* phosphorus [R-3m], at 2 GPa: PBEsol+D3(BJ) volume 17 Å3/atom; vs observed: P (Cmce) at ambient pressure: volume = 19.03 Å³/atom (293 K, diffraction)
* CaTiIr [P4/nmm]: rSCAN (remark: doubtful: it includes the strain energy of another functional's geometry) formation enthalpy -0.7 eV/atom
* CsScMnCl6 [P312]: HSE06 lowest ω_opt(Γ) (< 0 if imaginary) 44.08 1/cm
* HfSn3O8 [P-4m2]: SevenNet-l3i5+D3(BJ) (machine-learned potential) volume 14 Å3/atom